Calculated properties

We ran PBEsol+SOC on BaPtGe3 (I4mm) and found that its density of states within about 0.2 eV of the Fermi level is 0.348 states/eV per atom.

We ran r2SCAN meta-GGA on Au2NbZr5 (P-4m2, No. 115) and found that its formation energy is -0.35 eV per atom.

When ordered Zr0.5Ti1.5OS (P3m1, No. 156) (constrained to the ZrTi3C2S2 lattice) is calculated with optB88-vdW, the calculated band gap is 0.00 eV.

When Y4Sc2WO12 (P1) is calculated with vdW-DF2 (remark: doubtful), the electron effective mass is 4.22 electron masses.

We ran r2SCAN meta-GGA on tetragonal rutile O2Sn (-3% [110] uniaxial strain) and found that its volume is 11.9 Å³ per atom. Measurements on unstrained O2Sn (P42/mnm) find a volume of 11.92 Å³/atom (diffraction).

We ran HSE06 hybrid DFT on F6GeSr (Fm-3m, No. 225) and found that its calculated band gap is 8.66 eV.

We ran r2SCAN meta-GGA on AgCu2AsSe4 (I-42m) and found that its density is 5.707 g/cm³, its mean distance to the nearest neighbour is 2.430 Å, its lattice constant a is 5.804 Å, its lattice constant c is 10.81 Å and its mean distance from the Se site to its 4 nearest neighbours is 2.462 Å.

We ran MACE-MPA-0 (machine-learned potential) on B2LaNi2 (C2/c, No. 15) and found that its lowest optical phonon at the zone centre (negative if imaginary) is 91.45 cm⁻¹.

We ran GGA-PBEsol on Mg3CdSe4 (Cm) and found that its shear modulus (Hill average) is 14.45 GPa, its Young's modulus (Hill average) is 39.46 GPa, its highest zone-centre vibration of the computed cell is 307.1 cm⁻¹, its energy of mixing from CdSe and MgSe in the P63mc structure is 2.203 meV/atom, its Poisson's ratio (Hill average) is 0.365 and its longitudinal speed of sound in a polycrystal is 4.178 km/s.

When CuLu3O6 (P-1, No. 2) is calculated with N12, the volume is 12.1 Å³ per atom.

We ran GGA-PBEsol on Hf4PtZn (P4/mmm, No. 123) and found that its phonon-limited resistivity at 300 K is 39.7 μΩ cm.

When ordered Mg0.5Zn0.5O (P-4m2, No. 115) (pressure: 5 GPa) is calculated with r2SCAN meta-GGA, the calculated smallest direct gap is 2.616 eV. In experiments on Mg0.5Zn0.5O (alloy, P63mc), the band gap is 4.5 eV (film).

When RhSc3Si2Y3 (P-62m, No. 189) is calculated with r2SCAN meta-GGA, the volume is 22.6 Å³ per atom.

When Heusler Co2SnTi is calculated with GGA-PBEsol, the volume is 13.5 Å³ per atom. Experiment gives it a volume of 13.96 Å³/atom (diffraction).

We ran r2SCAN meta-GGA on Ca2SSe2Sr (Immm, No. 71) and found that its static dielectric constant is 11.2.

When ordered Mg0.4Cd0.2Zn0.4S (R3m, No. 160) is calculated with HSE06 hybrid DFT, the formation energy is -1.16 eV per atom.

We ran r2SCAN meta-GGA on ordered Mg0.5Zn0.5Se0.5Te0.5 (R3m, No. 160) and found that its calculated smallest direct gap is 2.168 eV.

We ran r2SCAN meta-GGA on ordered CdAl1.5In0.5O4 (R-3m, No. 166) and found that its volume is 11.2 Å³ per atom.

We ran PET-MAD-S 1.6 (machine-learned potential) on Ca8Cu3Ag (P422) and found that its elastic constant C44 is 10.68 GPa, its Poisson's ratio (Hill average) is 0.307, its longitudinal speed of sound in a polycrystal is 4.051 km/s, its transverse speed of sound in a polycrystal is 2.136 km/s and its elastic Debye temperature is 230.6 K.

We ran HSE06 hybrid DFT on MgNiO2 (I4_1/amd, No. 141) (+2% biaxial strain parallel to (001)) (remark: not the ground state) and found that its strain normal to the (001) plane is -1.221 %.

We ran HSE06 hybrid DFT on BaPb3Se6Sr2 (C2/m, No. 12) and found that its density is 6.247 g/cm³, its mean distance to the nearest neighbour is 3.086 Å, its lattice constant a is 7.714 Å, its lattice constant b is 13.35 Å, its lattice constant c is 7.710 Å and its β of the conventional cell is 109.5 °.

When AsGeNb (P4/nmm, No. 129) is calculated with MACE-MPA-0 (machine-learned potential), the formation energy is -0.46 eV per atom.

We ran PET-OMAD-S (machine-learned potential) on Cu7Rh (P4/mmm, No. 123) and found that its shear modulus (Hill average) is 53.35 GPa, its Young's modulus (Hill average) is 144.4 GPa, its elastic constant C11 is 199.2 GPa, its elastic constant C12 is 144.0 GPa, its elastic constant C13 is 148.4 GPa and its elastic constant C33 is 193.3 GPa.

When Ni4SnY (Cmmm, No. 65) is calculated with PBEsol+DMFT, the largest lasting moment of a d shell in the paramagnet is 0.094 μB, the largest instantaneous moment of a d shell is 1.005 μB and the mass enhancement of the quasiparticles is 1.436.